Ni8Ir2Fe [C2/m, No. 12]
functional: MACE-MPA-0 (machine-learned potential)
volume: 11.8 Å³/atom

Cs3Rb2CuSb2 [R-3m]
functional: hybrid DFT (HSE06)
volume: 43.0 Å³/atom

zirconium disilicide [P2_1/m, No. 11]
functional: hybrid DFT (HSE06)
volume: 16.5 Å³/atom
experimental value: ZrSi2 (Cmcm): volume 16.79 Å³/atom (diffraction)

SnSr2S3 [C2/c, No. 15]
functional: r2SCAN+rVV10
volume: 26.7 Å³/atom

Mo2W4C3 [Cm, No. 8]
functional: MACE-MPA-0 (machine-learned potential)
volume: 12.7 Å³/atom

HgZn3S3Te [P3m1]
functional: PET-OMat-S (machine-learned potential)
volume: 24.1 Å³/atom

Ni2PdSi2 [P4/mbm, No. 127]
functional: hybrid DFT (HSE06)
volume: 11.9 Å³/atom

FeNi5 [P2/m]
functional: DFT (r2SCAN)
volume: 10.7 Å³/atom

Al3Ni5 [Pbam, No. 55]
functional: MEAM (force field)
remark: doubtful: it relaxed to a cell whose proportions differ from the given one's by over 8%
volume: 11.7 Å³/atom

titanium orthosilicate [Pmmm, No. 47]
functional: MACE-MPA-0 (machine-learned potential)
volume: 9.4 Å³/atom

V5Cr4 [I4/mmm]
functional: r2SCAN+rVV10
volume: 12.2 Å³/atom

GaNi2Hf2Sb [I-42d, No. 122]
functional: SevenNet-l3i5 (machine-learned potential)
volume: 18.3 Å³/atom

In2RuMg [Cmcm, No. 63]
functional: DFT (r2SCAN)
volume: 19.6 Å³/atom

CsK2HSe2O8 [Cm]
functional: OFR2
volume: 16.7 Å³/atom

Mo3W2 [I4/mmm, No. 139]
functional: DFT (r2SCAN)
volume: 15.7 Å³/atom

SrAlP2O8 [C2/m]
functional: SevenNet-0 (machine-learned potential)
volume: 13.0 Å³/atom

Ga2AgPd2Sc [P-3m1, No. 164]
functional: MACE-MPA-0 (machine-learned potential)
volume: 16.6 Å³/atom

Ag4SiGeSe2Te4 [Cm, No. 8]
functional: DFT (PBEsol)
volume: 27.8 Å³/atom

Pt2GeBi [Pbcm, No. 57]
functional: DFT (PBEsol)
volume: 19.5 Å³/atom

SnCu2TeS2 [Cc, No. 9]
functional: DFT (r2SCAN)
volume: 22.5 Å³/atom

Ag5Lu [C2/m, No. 12]
functional: hybrid DFT (HSE06)
volume: 19.2 Å³/atom

MnFe2GeN [I4/mcm, No. 140]
functional: DFT (PBEsol)
remark: not the ground state
volume: 10.0 Å³/atom

Ga2NbTa2 [P4/mbm, No. 127]
functional: DFT (r2SCAN)
volume: 16.5 Å³/atom

Sn3TiO8 [Immm, No. 71]
functional: hybrid DFT (HSE06)
volume: 11.6 Å³/atom